Simulation summary

Sr2CrV2O9 (space group Cc)
functional: PBE+U
lattice parameter a: 7.624 angstrom
lattice parameter b: 16.48 angstrom
lattice constant c: 7.065 angstrom
cell angle beta (conventional cell): 120.2 degrees

WSSe (space group P$\bar{6}$m2)
functional: PBE+D3(BJ)
lattice parameter a: 3.212 angstrom
lattice constant c: 12.45 angstrom
volumetric mass density: 8.800 g/cm3
mean nearest-neighbour distance: 2.472 angstrom

Sr$_{2}$HfSnO$_{6}$ (space group C2/m), under 3 GPa
functional: PBE
lattice parameter a: 9.966 angstrom
lattice parameter b: 5.767 angstrom
lattice constant c: 5.796 angstrom
volumetric mass density: 6.962 g/cm3
mean nearest-neighbour distance: 2.158 angstrom
shortest Sn nearest-neighbour distance: 2.073 angstrom

TiO2 (space group Pnma), +1.5% biaxial strain in the (010) plane
functional: PBEsol
lattice parameter a: 6.003 angstrom
lattice parameter b: 3.674 angstrom
lattice constant c: 9.165 angstrom
volumetric mass density: 2.624 g/cm3
mean nearest-neighbour distance: 1.830 angstrom
shortest O nearest-neighbour distance: 1.783 angstrom
lab value: unstrained TiO2 (rutile, P42/mnm): density = 4.25 g/cm³

Lu$_{4}$Co$_{3}$Ga$_{16}$ (space group P4/mmm)
functional: PBE
lattice parameter a: 5.980 angstrom
lattice constant c: 11.00 angstrom

Si5GeSb8 (space group Pm), +3% uniaxial strain along [100]
functional: PBEsol
lattice parameter a: 11.10 angstrom
lattice parameter b: 4.309 angstrom
lattice constant c: 10.81 angstrom
volumetric mass density: 4.411 g/cm3
mean nearest-neighbour distance: 2.630 angstrom
shortest Sb nearest-neighbour distance: 2.600 angstrom

La$_{4}$Zr$_{3}$O$_{12}$ (space group R$\bar{3}$)
functional: PBEsol
lattice parameter a: 5.805 angstrom
lattice constant c: 26.39 angstrom
volumetric mass density: 6.606 g/cm3
mean nearest-neighbour distance: 2.139 angstrom
shortest Zr nearest-neighbour distance: 2.048 angstrom
d$_{max}$ from Zr to its first coordination shell: 2.160 angstrom

Sn$_{4}$PtTe$_{10}$ (space group P$\bar{3}$m1), under 6 GPa
functional: rev-vdW-DF2
lattice parameter a: 4.099 angstrom
lattice constant c: 28.00 angstrom
volumetric mass density: 7.929 g/cm3
mean nearest-neighbour distance: 2.910 angstrom
shortest Pt nearest-neighbour distance: 2.705 angstrom
d$_{max}$ from Pt to its first coordination shell: 2.705 angstrom

TiSn$_{3}$S$_{2}$Se$_{6}$ (space group P3m1)
functional: PBE+D3(BJ)
lattice parameter a: 3.730 angstrom
lattice constant c: 23.68 angstrom
volumetric mass density: 5.482 g/cm3
mean nearest-neighbour distance: 2.639 angstrom
shortest Sn nearest-neighbour distance: 2.605 angstrom
d$_{max}$ from Sn to its first coordination shell: 2.702 angstrom

AgAuF$_{4}$ (space group I4/mcm), +1% (001) biaxial strain
functional: r²SCAN
lattice parameter a: 5.761 angstrom
lattice constant c: 10.65 angstrom
volumetric mass density: 7.160 g/cm3
mean nearest-neighbour distance: 2.049 angstrom
shortest Ag nearest-neighbour distance: 2.493 angstrom
d$_{max}$ from Ag to its first coordination shell: 2.493 angstrom
lab value: unstrained AgAuF4 (I4/mcm): a = 5.791, c = 10.817 Å (diffraction)

Sr$_{2}$FeCuO$_{6}$ (space group Fm$\bar{3}$m)
functional: PBEsol
lattice parameter a: 7.613 angstrom
volumetric mass density: 5.881 g/cm3
mean nearest-neighbour distance: 2.033 angstrom
shortest Sr nearest-neighbour distance: 2.692 angstrom
d$_{max}$ from Sr to its first coordination shell: 2.692 angstrom

Cd$_{5}$PbS$_{5}$Se (space group P3m1), under 0.5 GPa
functional: r²SCAN
lattice parameter a: 4.206 angstrom
lattice constant c: 21.28 angstrom
volumetric mass density: 5.136 g/cm3
mean nearest-neighbour distance: 2.571 angstrom
average distance from the Pb site to its 4 nearest neighbors: 2.859 angstrom

CuSnO$_{2}$ (space group P4mm), under 2 GPa
functional: PBE+D3(BJ)
lattice parameter a: 3.849 angstrom
volumetric mass density: 6.264 g/cm3
mean nearest-neighbour distance: 2.029 angstrom

CdMnTe$_{2}$ (space group P3m1), under 1.5 GPa
functional: PBEsol
lattice parameter a: 4.467 angstrom
lattice constant c: 7.234 angstrom
volumetric mass density: 5.613 g/cm3
mean nearest-neighbour distance: 2.697 angstrom
closest interatomic contact involving cadmium: 2.779 angstrom

ordered GeS$_{0.4}$Se$_{0.6}$ (space group Immm), under 2 GPa
functional: PBEsol
lattice parameter a: 3.829 angstrom
lattice parameter b: 5.424 angstrom
lattice constant c: 19.15 angstrom
volumetric mass density: 5.546 g/cm3
mean nearest-neighbour distance: 2.686 angstrom
shortest S nearest-neighbour distance: 2.653 angstrom

ordered Cd$_{0.2}$Zn$_{0.8}$S (space group R3m)
functional: PBEsol
lattice parameter a: 3.841 angstrom
lattice constant c: 47.58 angstrom
volumetric mass density: 4.377 g/cm3
mean nearest-neighbour distance: 2.335 angstrom

CdCr$_{2}$S$_{4}$ thiospinel
functional: r²SCAN
lattice parameter a: 10.29 angstrom
volumetric mass density: 4.207 g/cm3
mean nearest-neighbour distance: 2.435 angstrom
lab value: a = 10.21 Å (spinel), density = 4.23 g/cm³ (spinel, experimental density)

InGaO$_{3}$ (space group R$\bar{3}$), -0.8% uniaxial deformation along [0001]
functional: PBEsol
lattice parameter a: 5.246 angstrom
lattice constant c: 13.96 angstrom
volumetric mass density: 6.963 g/cm3
mean nearest-neighbour distance: 1.985 angstrom
shortest Ga nearest-neighbour distance: 1.957 angstrom
d$_{max}$ from Ga to its first coordination shell: 2.069 angstrom

In$_{3}$P$_{2}$As (space group Pmm2)
functional: r²SCAN
lattice parameter a: 4.224 angstrom
lattice parameter b: 12.68 angstrom
lattice constant c: 5.965 angstrom
volumetric mass density: 5.004 g/cm3
mean nearest-neighbour distance: 2.573 angstrom
shortest As nearest-neighbour distance: 2.623 angstrom

perovskite BaZrS$_{3}$
functional: r²SCAN
lattice parameter a: 8.798 angstrom
lattice parameter b: 3.900 angstrom
lattice constant c: 14.44 angstrom
volumetric mass density: 4.352 g/cm3
mean nearest-neighbour distance: 2.658 angstrom
shortest Ba nearest-neighbour distance: 3.191 angstrom
lab value: a = 7.056, b = 9.962, c = 6.996 Å (distorted perovskite (GdFeO3 type), single crystal, 100 K, Pnma setting, single-crystal X-ray diffraction, on the paper's own axes)

Na$_{6}$CTe (space group P$\bar{6}$m2)
functional: PBEsol
lattice parameter a: 5.040 angstrom
lattice constant c: 9.095 angstrom
volumetric mass density: 2.304 g/cm3
mean nearest-neighbour distance: 2.692 angstrom

SnGe2Si3N8 (space group C2/m), +3.6% uniaxial strain along [100]
functional: PBEsol
lattice parameter a: 10.31 angstrom
lattice parameter b: 5.681 angstrom
lattice constant c: 5.791 angstrom
volumetric mass density: 5.540 g/cm3
mean nearest-neighbour distance: 1.868 angstrom
shortest Si nearest-neighbour distance: 1.802 angstrom

ordered GaP$_{0.25}$As$_{0.75}$ (space group Cm)
functional: PBE
lattice parameter a: 13.33 angstrom
lattice parameter b: 4.023 angstrom
lattice constant c: 6.960 angstrom
volumetric mass density: 4.831 g/cm3
mean nearest-neighbour distance: 2.437 angstrom
cell angle beta (conventional cell): 100.1 degrees

ordered Hg$_{0.25}$Zn$_{0.75}$S (space group P3m1), +1.5% (0001) biaxial strain
functional: PBE
lattice parameter a: 3.987 angstrom
lattice constant c: 12.90 angstrom
volumetric mass density: 4.908 g/cm3
mean nearest-neighbour distance: 2.389 angstrom
shortest Hg nearest-neighbour distance: 2.548 angstrom
d$_{max}$ from Hg to its first coordination shell: 2.559 angstrom

Ti (space group Fm-3m)
functional: PBEsol
lattice parameter a: 4.054 angstrom
volumetric mass density: 4.772 g/cm3
mean nearest-neighbour distance: 2.867 angstrom
lab value: Ti (fcc, Fm-3m): a = 4.116 Å (film, nanostructure, nanocrystalline, ECR plasma sputtered on NaCl, X-ray and electron diffraction); Ti (α (hcp), P63/mmc): density = 4.54 g/cm³ (293 K)

In$_{2}$AlN$_{3}$ (space group P3m1)
functional: PBEsol
lattice parameter a: 3.388 angstrom
lattice constant c: 16.56 angstrom
volumetric mass density: 6.024 g/cm3
mean nearest-neighbour distance: 2.024 angstrom

Pb$_{2}$VO$_{4}$ (space group P4$_{2}$/mbc)
functional: PBE+U
lattice parameter a: 8.679 angstrom
lattice constant c: 6.199 angstrom

BN (space group Fmm2)
functional: rVV10
lattice parameter a: 2.518 angstrom
lattice constant c: 4.355 angstrom
volumetric mass density: 2.264 g/cm3
mean nearest-neighbour distance: 1.452 angstrom
lab value: BN (phase not stated): density = 2.27 g/cm³ (ceramic)

YFe$_{2}$ (space group P6$_{3}$/mmc), +2.25% (0001) biaxial strain
functional: PBEsol
lattice parameter a: 5.174 angstrom
lattice constant c: 8.076 angstrom
volumetric mass density: 7.116 g/cm3
mean nearest-neighbour distance: 2.640 angstrom
shortest Y nearest-neighbour distance: 2.930 angstrom
d$_{max}$ from Y to its first coordination shell: 3.141 angstrom

orthorhombic FeTe$_{2}$
functional: PBEsol
lattice parameter a: 5.164 angstrom
lattice parameter b: 6.156 angstrom
lattice constant c: 3.834 angstrom
volumetric mass density: 8.476 g/cm3
mean nearest-neighbour distance: 2.514 angstrom
lab value: a = 5.29, b = 6.27, c = 3.86 Å (on the paper's own axes), density = 8.094 g/cm³ (300 K)

Nb4VSe8 (space group P63/mmc)
functional: r²SCAN
lattice parameter a: 6.974 angstrom
lattice constant c: 12.82 angstrom
volumetric mass density: 6.484 g/cm3
mean nearest-neighbour distance: 2.565 angstrom
shortest Se nearest-neighbour distance: 2.554 angstrom
d$_{max}$ from Se to its first coordination shell: 2.632 angstrom
lab value: c = 12.66 Å (Co1/4NbSe2 type, powder)

TaNbO$_{5}$ (space group P2/m)
functional: r²SCAN
lattice parameter a: 6.219 angstrom
lattice parameter b: 3.788 angstrom
lattice constant c: 7.341 angstrom
volumetric mass density: 6.796 g/cm3
mean nearest-neighbour distance: 1.952 angstrom
cell angle beta (conventional cell): 90.42 degrees